r2SCAN+D4 run on CuLa₃O₂S₃ (space group #62) finished: formation energy per atom = -2.73 eV per atom
DFT (PBEsol) run on monoclinic Cu2GeS3 (space group Cc) finished: formation energy per atom = -0.36 eV per atom; vs expt.: formation enthalpy -214 kJ/mol (by electromotive force measurements)
OFR2 run on rock-salt ytterbium(II) sulfide (space group #225) finished: formation energy per atom = -2.31 eV per atom; vs expt.: formation enthalpy -97.9 kcal/mol (298 K)
optB88-vdW run on Cs₂Ge₃MgSe₈ (space group #19) finished: formation energy per atom = -0.75 eV per atom
r2SCANh run on Bi₂MoO₆ (space group #14) finished: formation energy per atom = -1.70 eV per atom
PBE0 run on CsS₂Sb (space group #14) finished: formation energy per atom = -0.81 eV per atom
HSE06 hybrid DFT run on dilead trioxide (space group #14) finished: formation energy per atom = -0.87 eV per atom; vs expt.: formation enthalpy -491.7 kJ/mol (298 K)
HSE06+D3 run on ferroelectric LiTaO3 (space group R3c) finished: formation energy per atom = -2.82 eV per atom; vs expt.: formation enthalpy -1419.2 kJ/mol (hexagonal, 298 K)
optB86b-vdW run on CsCl-type MgY finished: formation energy per atom = -0.10 eV per atom; vs expt.: formation enthalpy -25.2 kJ/mol (powder)
BEEF-vdW, with its ensemble's spread run on rock-salt vanadium(III) nitride (space group #225) finished: formation energy per atom = -0.89 eV per atom; vs expt.: formation enthalpy -52 kcal/mol (298 K)
revPBE+D3 run on IrZr (space group #221) finished: formation energy per atom = -0.79 eV per atom
MACE-MPA-0 (a learned potential that was trained on PBE), at its own relaxed structure and not DFT's run on GdIr₂ (space group #227) finished: formation energy per atom = -0.78 eV per atom; vs expt.: formation enthalpy -210 kJ/mol (powder, direct synthesis calorimetry)